DFT results

* C6Br6 in P2_1/c: r2SCAN+D3(BJ) bulk modulus 12 GPa [experimental value: bulk modulus = 9.1 GPa (experimental value quoted from Vaidya and Kennedy 1971)]
* Ca2Sc3Se6 in C2/m, on the lattice of Ca2Sc3S6: MACE-MPA-0 (machine-learned potential) bulk modulus 83 GPa
* InAlTeSe2 in Cm: PET-OMat-S+D3(BJ) (machine-learned potential) bulk modulus 30 GPa
* Zn4Te2SSe in Cm: PET-MAD-S 1.6 (machine-learned potential) bulk modulus 55 GPa
* AlGaIn5N7 in R3m: PET-MAD-S 1.6 (machine-learned potential) bulk modulus 202 GPa
* CoHf5 in Cmmm: PET-OMat-S (machine-learned potential) bulk modulus 111 GPa
* Ba3Ag2P4 in C2/m: PET-OMat-S (machine-learned potential) bulk modulus 52 GPa
* Mn2GeSe4 in I-42m: r2SCAN (remark: doubtful: it relaxed to a cell whose proportions differ from the given one's by over 8%) bulk modulus 31 GPa
* ZnPo in F-43m: PBEsol bulk modulus 43 GPa
* Mn3TaHf2 in R-3m: MACE-MPA-0 (machine-learned potential) bulk modulus 196 GPa
* Bi3Mn4 in C2/m: PBEsol bulk modulus 58 GPa
* NiMo5Nb6 in Immm: r2SCAN bulk modulus 218 GPa
* AgCuAlInTe4 in I-4: MACE-MPA-0 (machine-learned potential) bulk modulus 42 GPa
* TiBa3O5 in P-43m: r2SCAN bulk modulus 75 GPa
* BiYC3N6 in Cm: PET-OMAD-S (machine-learned potential) bulk modulus 95 GPa
* ordered Cd0.6Zn0.4Se in I-4m2: Stillinger-Weber (force field) bulk modulus 58 GPa
* Co6TaHf2Sc3 in Cmmm: PBEsol bulk modulus 141 GPa
* RhW in Pmma: PET-OMAD-S (machine-learned potential) bulk modulus 286 GPa
* hP12-WB2 in P63/mmc: r2SCAN bulk modulus 337 GPa [experimental value: bulk modulus = 349 GPa (powder, ultrasonic)]
* InHO in P-1: rev-vdW-DF2 bulk modulus 27 GPa
* TiMnAu6 in C2/m: r2SCAN bulk modulus 151 GPa
* AlAg2SbSe4 in Cmme: PET-MAD-S 1.6 (machine-learned potential) bulk modulus 64 GPa
* W2Nb3 in I4/mmm: PBEsol bulk modulus 233 GPa
* AgCo7 in Fm-3m: PBEsol bulk modulus 218 GPa
* PbCdTe2 in P4/mmm: PBEsol bulk modulus 49 GPa
* CsLiGeF6 in P312: PET-MAD-S 1.6 (machine-learned potential) bulk modulus 29 GPa
* Pt6Fe5Mn in Cmmm: SevenNet-0 (machine-learned potential) (remark: not the ground state) bulk modulus 119 GPa
* rock-salt YS in Fm-3m: HSE06 bulk modulus 101 GPa [experimental value: bulk modulus = 93 GPa (powder, high-pressure energy-dispersive XRD)]
* In2CaGeO6 in R-3: MACE-MPA-0 (machine-learned potential) bulk modulus 89 GPa
* Al2Ba3Ge2 in Immm: PET-MAD-S 1.6 (machine-learned potential) bulk modulus 38 GPa
* LaCu4In in Cmmm: PET-OMat-S (machine-learned potential) bulk modulus 84 GPa
* Sr3N2 in R-3c: PET-MAD-S 1.6 (machine-learned potential) bulk modulus 55 GPa